First-principles data

| Formula | Symmetry | System | Method | Remark | Result | measured |
|---|---|---|---|---|---|---|
| ordered Sn0.5Ge0.5 | P-6m2 | -0.75% uniaxial strain along [0001] | DFT (LDA) | - | mean atomic volume 27 Å³ per atom | - |
| Ga7P2Sb5 | R3m | - | DFT-r2SCAN | without LO-TO splitting | ω_max(Γ) 350 cm-1 | - |
| SrCu2Te2 | I4/mmm | +1.2% uniaxial strain along [100] | PET-MAD-S 1.6+D3(BJ) (machine-learned potential) | - | strain energy 1.047 meV/atom; uniaxial stress (+ tensile, − compressive) 1.162 GPa | - |
| NaKTe | F-43m | - | DFT-PBEsol | - | mean atomic volume 38 Å³ per atom | NaKTe (Pnma): volume 33.78 Å³/atom (diffraction) |